First-principles data

crystal; symmetry; system; method; remark; result; experimental value
RhCoAs; Pnma, #62; -; LDA; -; net magnetization 0.00 μB per atom; -
Cu₃CoSb₂; P4mm, #99; -; PW91; doubtful; N(E) within ~0.2 eV of E_F 0.621 states/eV per atom; -
MoReSe₄; P6̄m2, #187; -; r²SCAN+rVV10; -; N(E) within ~0.2 eV of E_F 0.540 states/eV per atom; -
LiAgTa₂O₆; R32, #155; -; PBEsol; -; "lattice parameter a 5.349 angstrom; c-axis length 13.79 angstrom; density 8.350 g cm⁻³; avg. NN distance r_NN 2.026 angstrom"; -
Sn2InTaO6; P4/mmm; -; vdW-DF-cx; -; volume 13.7 Å³ per atom; -
ZrSiC2; R3m; -; SevenNet-l3i5 (machine-learned potential); doubtful: the cell is unstable against strain in DFT; incompressibility 151 GPa; -
MgGeO3; P4mm; at 1 GPa; PBE+D3(BJ); -; computed band gap E_g 1.36 eV; MgGeO3 (Pbca) at ambient pressure: optical gap 5.68 eV (polycrystal, 295 K, diffuse reflectance)
Nb₄CN₃; P3̄m1, #164; (112̄0) plane strained biaxially by -1.6%; PET-MAD-S 1.6 (machine-learned potential); -; volume 10.6 Å³ per atom; -
Pb₂ZrSnO₆; P4mm, #99; -; r2SCAN; -; volume 14.2 Å³ per atom; -
Sr₂YV₃O₉; P1, #1; -; PBE+U; -; "lattice parameter a 5.556 angstrom; cell length b 5.571 angstrom; c-axis length 6.785 angstrom"; -
ordered Sn₀.₅Ge₀.₅Bi₂Se₄; -; 2D sheet, biaxially strained in plane by +1%; r2SCAN; -; computed band gap E_g 0.00 eV; -
CdCoTe₂; P4̄m2, #115; in the CdMnTe₂ lattice; PBE; -; net magnetization 0.00 μB per atom; -
Pb₂SrIrO₆; Fm3̄m, #225; 9 GPa; PBEsol; -; N(E) within ~0.2 eV of E_F 0.525 states/eV per atom; -
Cu₂Mg₂CO; R3m, #160; -; SevenNet-0 (machine-learned potential); without LO-TO splitting; maximum zone-center phonon frequency (no LO-TO splitting) 579 cm⁻¹; -
ordered AlSb₀.₂As₀.₈; R3m, #160; -; MACE-MPA-0 (machine-learned potential); -; lowest optical-branch frequency at the BZ center (negative for an imaginary mode) 44.81 cm⁻¹; -
Pr₂Cu₉Mn₃As₇; Pm, #6; -; PBE; -; "lattice parameter a 9.917 angstrom; cell length b 4.008 angstrom; c-axis length 9.929 angstrom; angle β between the conventional lattice vectors a and c 120.0 °"; -